Hf$_2$ZrVN$_2$ (Pm) (constrained to the Hf$_2$TiVN$_2$ lattice) was studied in DFT-HSE06, where its theoretical band gap equals 0.0 eV.

Within DFT-r2SCAN, SrTa2O6 (P-31m) (on the lattice of BaTa2O6) is found to have a theoretical band gap of 4.9 eV. Experimentally, unstrained SrTa2O6 (Pnma) has a band gap of 4.4 eV (powder, diffuse-reflection absorption spectroscopy).

Ca$_3$MgPSbI$_2$ (Pm) (constrained to the Ca$_3$MgPAsI$_2$ lattice) was studied in DFT-r2SCAN, where its average nearest-neighbour interatomic distance equals 2.862 Å and its ⟨d$_{NN}$⟩ (Sb site, 6-fold coordination) equals 2.953 Å.

V$_4$W (R$\bar{3}$m) (at 12 GPa) was studied in r2SCAN+SOC, where its volume equals 13 Å3/atom.

Within DFT-r2SCAN, MgB$_2$SeS$_3$ (Cm) (+2.25% biaxial (100) strain at constant perpendicular cell length) (remark: without LO-TO splitting) is found to have an ω$_{max}$(Γ) of 754 cm^-1.

Within DFT-HSE06, TaAu3 (P-6m2) is found to have a volume of 18 Å3/atom.

Within DD-PBE0, Hg2PI2 (P-1) is found to have a theoretical band gap of 2.2 eV.

In$_4$Ga$_3$AlAs$_8$ (P$\bar{4}$m2) was studied in GW (G₀W₀@HSE06), where its theoretical minimum direct energy gap equals 1.068 eV.

Within HISS+SOC, CsMgAgS$_2$ (Cmme) (-1.5% biaxial strain parallel to (010)) (remark: without LO-TO splitting) is found to have an ω$_{max}$(Γ) of 399 cm^-1.

Within DFT-PBEsol, Al$_2$Si$_2$S$_3$O$_3$ (P1) is found to have a volume of 14 Å3/atom.

AlScN$_2$ (C2/m) (-1.5% biaxial strain parallel to (100)) was studied in SevenNet-l3i5 (machine-learned potential), where its volume equals 10 Å3/atom.

Within DFT (LDA), LuIr (P63/mmc) (+2.4% uniaxial strain along [0001]) is found to have a D(E) averaged from about 0.2 eV below to about 0.2 eV above E$_F$ of 0.923 states/eV per atom and an avg. Fermi velocity v$_F$ of 3.329 10⁵ m/s.

Within rSCAN, LaNiSiN (P4/nmm) is found to have a D(E) averaged from about 0.2 eV below to about 0.2 eV above E$_F$ of 0.458 states/eV per atom.

Within DFT-PBEsol, Zn$_4$SeS$_3$Br$_4$ (P1) is found to have a volume of 24 Å3/atom.

Within HISS, YNiHgGe$_2$ (I$\bar{4}$m2) (constrained to the YNiHgSi$_2$ lattice) is found to have a D(E) averaged from about 0.2 eV below to about 0.2 eV above E$_F$ of 0.166 states/eV per atom.

HfTi$_2$SiC$_4$ (P3m1) was studied in DFT-HSE06 (remark: doubtful: it includes the strain energy of another functional's geometry), where its formation energy per atom equals -0.3 eV per atom.